Simulation summary

Experiment gives TaSi2 (P6422) a volume of 14.47 Å³/atom (diffraction). At the r2SCAN level, tetragonal tantalum disilicide (I4/mmm) shows a mean atomic volume of 14.5 Å³/atom. At the r2SCAN+SOC level, tetragonal BaPbHf2O6 (P4/mmm) (remark: doubtful) shows a reciprocal of the direction-averaged inverse hole effective mass of 0.578 mₑ. According to HSE06@PBE, monoclinic MgZnGe2O4 (Cm) has a calculated band gap Eg of 1.85 eV. According to WC, InGaPSb (P3m1) has a DOS within ~0.2 eV of EF of 0.171 states/eV per atom and a mean carrier speed at the Fermi energy of 3.451 10⁵ m/s. At the LDA level, half-Heusler ZrCoSb shows a lowest Γ-point phonon frequency excluding acoustic modes (imaginary reported as negative) of 213.2 1/cm. According to PBE, TmNdMn5Sn (Cmcm) has a heat of formation of 0.07 eV/atom. At the PBEsol level, orthorhombic NaHZnSiO4 (P2_12_12_1) shows a lattice parameter along the a axis of 5.165 Å, a unit cell dimension b of 7.659 Å, a unit-cell edge length c of 9.335 Å, a density of 3.264 g cm⁻³, a mean nearest-neighbour (NN) spacing of 1.603 Å and a minimum distance from Na to its nearest neighbors of 2.435 Å. According to Stillinger-Weber (force field), orthorhombic Cd8SSeTe6 (Pmm2) has a modulus of rigidity (Hill average) of 22.41 GPa and a VRH Young's modulus of 57.77 GPa. At the PET-OMAD-S (machine-learned potential) level, hexagonal Pt3In2 (P6_3/mmc) (uniaxial [0001] strain of -2.25%) shows a strain energy of 4.935 meV per atom and a σ_uniaxial (tensile > 0) of -3.954 GPa. According to RPBE, tetragonal ScInN2 (P4/mmm) has a mean atomic volume of 12.5 Å³/atom. Experiment gives LaNbO4 (C2/c) an optical gap of 4.35 eV (from a fit that allows for excitons, at an unstated temperature, by diffuse reflectance, on a powder). According to HSE06+D3(BJ), tetragonal lanthanum niobate (P-4m2) has a calculated Eg^dir of 3.463 eV. According to r2SCAN, vacancy-ordered double perovskite cesium hexachlorostannate(IV) has a lowest Γ-point phonon frequency excluding acoustic modes (imaginary reported as negative) of 50.79 1/cm. According to RPBE, orthorhombic In3AlP4 (Pmmm) has a mean atomic volume of 22.2 Å³/atom. According to SCAN, cubic TaCo (Pm-3m) (remark: not the ground state; doubtful) has a DOS within ~0.2 eV of EF of 0.327 states/eV per atom. According to HSE06@PBE, rhombohedral GeSi5N8 (R-3m) has a calculated Eg^dir of 3.750 eV. According to HSE06@PBE, Cd6S2SeTe3 (Cm) (+2% biaxial strain in the (001) plane) has a calculated band gap Eg of 1.38 eV. According to PET-OMAD-S (machine-learned potential), orthorhombic Ti2Nb2CN3 (Pmmm) (uniaxial [010] strain of +0.5%) has a mean atomic volume of 10.2 Å³/atom. According to PBEsol, ZrTi2NiSi4 (Pm) (+4.5% shear strain between [100] and [010]) has a DOS within ~0.2 eV of EF of 0.580 states/eV per atom. According to PBE, tetragonal GaAlBi2 (P-4m2) has a mean atomic volume of 33.5 Å³/atom. According to PBE, rhombohedral ZnGeS2 (R-3m) has a heat of formation of -0.34 eV/atom. According to PBE, SrInAlO4 (R3m) (on the lattice of CaInAlO4) has a conduction-band effective mass of 0.33 mₑ. At the PBE level, orthorhombic AlGa (Pnma) shows a mean atomic volume of 18.6 Å³/atom. According to PBEsol, orthorhombic HfSnO4 (Cmmm) (uniaxial [100] strain of +2.4%) has a lattice parameter along the a axis of 6.936 Å, a unit cell dimension b of 6.837 Å, a unit-cell edge length c of 3.168 Å, a density of 7.986 g cm⁻³, a mean nearest-neighbour (NN) spacing of 2.074 Å and a minimum distance from O to its nearest neighbors of 2.070 Å. At the PBE level, trigonal AlB2P3 (P3m1) (remark: doubtful: the gap is so narrow that the bands may be inverted) shows a reciprocal of the direction-averaged inverse hole effective mass of 0.363 mₑ.